Calculated properties

Compound, Symmetry, System, Functional, Remark, Result, experiment
V3Sn, Pm-3n, on the lattice of V3Ge, DFT-PBEsol, -, density of electronic states g(E) within roughly 0.2 eV on either side of the Fermi level 1.380 states/eV per atom; highest spin moment of any atom 0.000 μ_B, -
face-centered cubic lanthanum metal, -, -, DFT-PBE, -, density of electronic states g(E) within roughly 0.2 eV on either side of the Fermi level 1.935 states/eV per atom; mean carrier speed at the Fermi energy 3.920 10⁵ m/s; unscreened plasma energy averaged over polarisation directions 5.292 eV; orientation-averaged ρλ product 7.947 10⁻¹⁶ Ω m², -
fluorite-type AuIn2, -, -3% biaxial strain in the (001) plane, LDA+SOC, -, density of electronic states g(E) within roughly 0.2 eV on either side of the Fermi level 0.343 states/eV per atom; mean carrier speed at the Fermi energy 11.00 10⁵ m/s, -
tetragonal TiRuNiAl, P4mm, -, WC, -, density of electronic states g(E) within roughly 0.2 eV on either side of the Fermi level 0.371 states/eV per atom; mean carrier speed at the Fermi energy 3.696 10⁵ m/s, -
D022 NbPd3, I4/mmm, +3.6% shear strain between [001] and [110], DFT-PBEsol, -, density of electronic states g(E) within roughly 0.2 eV on either side of the Fermi level 0.463 states/eV per atom; mean carrier speed at the Fermi energy 4.588 10⁵ m/s; strain energy 7.437 meV per atom; shear component of the stress tensor 4.432 GPa, -
hexagonal HfNbN2, P-6m2, -, DFT (LDA), -, density of electronic states g(E) within roughly 0.2 eV on either side of the Fermi level 0.328 states/eV per atom; mean carrier speed at the Fermi energy 4.804 10⁵ m/s; polycrystalline shear modulus in the Voigt-Reuss-Hill approximation 187.3 GPa; Hill Young's modulus E_H 471.9 GPa; elastic stiffness constant C11 590.7 GPa; elastic stiffness constant C12 204.4 GPa, -
antifluorite dimagnesium stannide, Fm-3m, +1% biaxial strain in the (001) plane, DFT-PBEsol, -, density of electronic states g(E) within roughly 0.2 eV on either side of the Fermi level 0.087 states/eV per atom; strain energy 1.282 meV per atom; average of the two in-plane principal stresses (tension taken as positive) 0.775 GPa, -
δ-titanium(III) nitride, -, +2.4% uniaxial strain along [111], DFT-r2SCAN, -, density of electronic states g(E) within roughly 0.2 eV on either side of the Fermi level 0.415 states/eV per atom; mean carrier speed at the Fermi energy 7.142 10⁵ m/s; unscreened plasma energy averaged over polarisation directions 7.752 eV; unscreened plasma energy in the basal plane 7.853 eV; free-carrier plasma energy in the c direction 7.547 eV; orientation-averaged ρλ product 6.054 10⁻¹⁶ Ω m², unstrained TiN (Fm-3m): plasma energy 7 eV
hexagonal TiW2N3, P-6m2, -, DFT-PBEsol, -, density of electronic states g(E) within roughly 0.2 eV on either side of the Fermi level 0.363 states/eV per atom; unscreened plasma energy averaged over polarisation directions 4.225 eV; unscreened plasma energy in the basal plane 4.594 eV; free-carrier plasma energy in the c direction 3.369 eV; orientation-averaged ρλ product 12.29 10⁻¹⁶ Ω m²; basal-plane resistivity scaling figure of merit (ρ_0λ) 10.88 10⁻¹⁶ Ω m², -
L12 Pt3Sn, -, +1% biaxial strain in the (001) plane, DFT-PBE, -, density of electronic states g(E) within roughly 0.2 eV on either side of the Fermi level 0.290 states/eV per atom; mean carrier speed at the Fermi energy 3.172 10⁵ m/s, -
AlB2-type niobium diboride, -, -, MS2, -, density of electronic states g(E) within roughly 0.2 eV on either side of the Fermi level 0.340 states/eV per atom; mean carrier speed at the Fermi energy 8.447 10⁵ m/s, -
trigonal TaGaN2, P3m1, on the lattice of TaAlN2, DFT (LDA), -, density of electronic states g(E) within roughly 0.2 eV on either side of the Fermi level 0.418 states/eV per atom; mean carrier speed at the Fermi energy 3.932 10⁵ m/s, -
θ-tantalum(III) nitride, -, +0.75% uniaxial strain along [1-100], DFT-PBE, -, density of electronic states g(E) within roughly 0.2 eV on either side of the Fermi level 0.034 states/eV per atom; strain energy 1.042 meV per atom; uniaxial stress σ (positive in tension) 4.119 GPa, -
B2 MgSc, Pm-3m, -, DFT-PBEsol, -, density of electronic states g(E) within roughly 0.2 eV on either side of the Fermi level 1.236 states/eV per atom; mean carrier speed at the Fermi energy 3.171 10⁵ m/s; unscreened plasma energy averaged over polarisation directions 4.294 eV; orientation-averaged ρλ product 9.898 10⁻¹⁶ Ω m², -
Pt, Fm-3m, -2.4% uniaxial strain along [110], DFT (LDA), -, density of electronic states g(E) within roughly 0.2 eV on either side of the Fermi level 1.708 states/eV per atom; mean carrier speed at the Fermi energy 4.478 10⁵ m/s; unscreened plasma energy averaged over polarisation directions 9.133 eV; orientation-averaged ρλ product 3.437 10⁻¹⁶ Ω m²; strain energy 6.135 meV per atom; uniaxial stress σ (positive in tension) -6.697 GPa, unstrained Pt (Fm-3m): plasma energy 5.15 eV (Drude fit by eye to infrared optical constants)
alpha′-Ag3In, Pm-3m, -, WC, doubtful, density of electronic states g(E) within roughly 0.2 eV on either side of the Fermi level 0.299 states/eV per atom, -
orthorhombic AgCuSn2, Pmm2, -, DFT-PBE, -, density of electronic states g(E) within roughly 0.2 eV on either side of the Fermi level 0.365 states/eV per atom, -
CrB-type niobium monoboride, Cmcm, +3.38% shear strain between [010] and [001], DFT (LDA), -, density of electronic states g(E) within roughly 0.2 eV on either side of the Fermi level 0.238 states/eV per atom; mean carrier speed at the Fermi energy 5.869 10⁵ m/s, -
cubic LaMg3, Fm-3m, -, DFT-r2SCAN, -, density of electronic states g(E) within roughly 0.2 eV on either side of the Fermi level 0.457 states/eV per atom; mean carrier speed at the Fermi energy 6.073 10⁵ m/s, -
tetragonal AgAl4, I4/m, -, DFT (LDA), -, density of electronic states g(E) within roughly 0.2 eV on either side of the Fermi level 0.343 states/eV per atom, -
tetragonal LuNi2B2C (lutetium nickel borocarbide), I4/mmm, -, DFT-r2SCAN, -, density of electronic states g(E) within roughly 0.2 eV on either side of the Fermi level 0.474 states/eV per atom, -
tetragonal LiAlGe, P4/nmm, -, DFT-r2SCAN, doubtful, density of electronic states g(E) within roughly 0.2 eV on either side of the Fermi level 0.080 states/eV per atom, -
C54-titanium disilicide, -, "+2% biaxial strain in the (001) plane, other dimensions held", BLYP, -, density of electronic states g(E) within roughly 0.2 eV on either side of the Fermi level 0.390 states/eV per atom; strain energy 8.944 meV per atom; average of the two in-plane principal stresses (tension taken as positive) 4.569 GPa, -
NiAs-type SnCu, P6_3/mmc, -1% uniaxial strain along [0001], DFT-PBEsol, -, density of electronic states g(E) within roughly 0.2 eV on either side of the Fermi level 0.327 states/eV per atom; mean carrier speed at the Fermi energy 11.64 10⁵ m/s; unscreened plasma energy averaged over polarisation directions 8.271 eV; unscreened plasma energy in the basal plane 8.576 eV; free-carrier plasma energy in the c direction 7.625 eV; orientation-averaged ρλ product 8.923 10⁻¹⁶ Ω m², -
cubic ScAg2Al, Fm-3m, -, DFT-PBEsol, -, density of electronic states g(E) within roughly 0.2 eV on either side of the Fermi level 0.403 states/eV per atom; mean carrier speed at the Fermi energy 5.835 10⁵ m/s; polycrystalline shear modulus in the Voigt-Reuss-Hill approximation 32.35 GPa; Hill Young's modulus E_H 88.19 GPa; elastic stiffness constant C11 124.2 GPa; elastic stiffness constant C12 98.91 GPa, -
RuCu2Al, Fm-3m, on the lattice of ZrCu2Al, r2SCAN+SOC, -, density of electronic states g(E) within roughly 0.2 eV on either side of the Fermi level 0.688 states/eV per atom; mean carrier speed at the Fermi energy 3.328 10⁵ m/s, -
rhombohedral TiNbC, R3m, -, DFT-PBEsol, -, density of electronic states g(E) within roughly 0.2 eV on either side of the Fermi level 0.730 states/eV per atom; mean carrier speed at the Fermi energy 3.338 10⁵ m/s; polycrystalline shear modulus in the Voigt-Reuss-Hill approximation 32.08 GPa; Hill Young's modulus E_H 90.94 GPa; elastic stiffness constant C11 328.8 GPa; elastic stiffness constant C12 135.4 GPa, -
Y2C, R-3m, -, LDA (VWN), -, density of electronic states g(E) within roughly 0.2 eV on either side of the Fermi level 0.945 states/eV per atom; mean carrier speed at the Fermi energy 2.301 10⁵ m/s, -
hexagonal close-packed titanium, -, -1.5% biaxial strain in the (0001) plane, PW91, -, density of electronic states g(E) within roughly 0.2 eV on either side of the Fermi level 1.095 states/eV per atom; mean carrier speed at the Fermi energy 2.682 10⁵ m/s; unscreened plasma energy averaged over polarisation directions 3.773 eV; unscreened plasma energy in the basal plane 3.665 eV; free-carrier plasma energy in the c direction 3.980 eV; orientation-averaged ρλ product 11.95 10⁻¹⁶ Ω m², unstrained Ti (P63/mmc): plasma energy 2.52 eV (Drude fit by eye to infrared optical constants)
infinite-layer CaCuO2, -, at 10 GPa, PBE+D3, -, density of electronic states g(E) within roughly 0.2 eV on either side of the Fermi level 0.174 states/eV per atom; mean carrier speed at the Fermi energy 6.673 10⁵ m/s, -
tetragonal ZrWTi2Si4, I-4m2, -, DFT-PBEsol, -, density of electronic states g(E) within roughly 0.2 eV on either side of the Fermi level 0.548 states/eV per atom; polycrystalline shear modulus in the Voigt-Reuss-Hill approximation 35.80 GPa; Hill Young's modulus E_H 98.92 GPa; elastic stiffness constant C11 328.3 GPa; elastic stiffness constant C12 46.92 GPa; elastic stiffness constant C13 40.82 GPa, -
rhombohedral La2C, R-3m, -, LDA (VWN), -, density of electronic states g(E) within roughly 0.2 eV on either side of the Fermi level 0.707 states/eV per atom; mean carrier speed at the Fermi energy 3.991 10⁵ m/s, -